compound; space group; case; expt.; functional; calculated Eg [eV]
rock-salt AgF; Fm-3m; (001) surface, 7.3 Å film; bulk AgF (Fm-3m): band gap 2.8 eV (4.8 K); r2SCAN meta-GGA; 0.36
La2MgMnO6; R-3; -; -; r²SCAN+rVV10; 2.94
zircon-type thulium orthovanadate (110) surface; -; slab thickness = 5.0 Å; bulk TmVO4 (I41/amd): band gap 3.7 eV (optical measurement); HSE06 hybrid DFT; 4.70
BrClCsKO8; R3m; -; -; HSE06 hybrid DFT; 5.86
Li2Na2S4Zr; C2/m; -; -; TASK; 2.23
AsNaRb2 (11-20) surface; P63/mmc; slab thickness = 10.8 Å; -; HSEsol; 0.50
Cs2F4H2Si; C2/m; -; -; HSE06 hybrid DFT; 7.23
Ba2Rh (100) surface; P42/mnm; slab thickness = 10.7 Å; -; HSE06 hybrid DFT; 0.00
Ag4Au5Cu6; R3; -; -; DFT (PBEsol); 0.00
Y2Ni2Sn; Immm; (010) surface, 11.1 Å film; -; r²SCAN+rVV10; 0.00
Cu3Ni; -; thin film exposing the (001) face, film thickness ca. 13 Å, Miller–Bravais indices {10-10} in the hexagonal parent, Fe substitution at the outermost Cu positions; -; HSEsol; 0.00
Fe4Os3RuSn4Zr4; P-43m; -; -; HISS; 1.79
Ca3IrSn3; C2/m; (001) surface, 14.3 Å film; -; r2SCAN meta-GGA; 0.00
NiRh2S4; Fd-3m; -; -; HSE06 hybrid DFT; 0.00
PbFCl-type FIPb; -; -; -; vdW-DF-cx; 1.60
YMn2GeSi; -; (100) film, about 8 Å thick, with Cr for the outermost Mn; -; AM05; 0.00
Fe5RuSi3Ti3; Imm2; -; -; DD-RSH-CAM; 1.69
CsBH4; F-43m; (001) surface, 10.8 Å film; -; HSE06 hybrid DFT; 6.64
2H-CuO2Y (11-20) surface; -; slab thickness = 5.3 Å; bulk CuO2Y (phase not stated): optical gap 3.5 eV; HISS; 3.61
Mo2NbV (110) surface; Fm-3m; slab thickness = 4.4 Å; -; HISS+SOC; 0.00
P2RuSc6 (10-10) surface; P-62m; slab thickness = 6.2 Å; -; HSEsol+SOC; 0.00
RbCdInI4Br2; C2; -; -; WC; 1.90
AgCuLaY; -; thin film exposing the (110) face, film thickness ~8 Å; -; HSE12s; 0.00
Ge5O16Pb7; Pm; -; -; HSE06 hybrid DFT; 1.05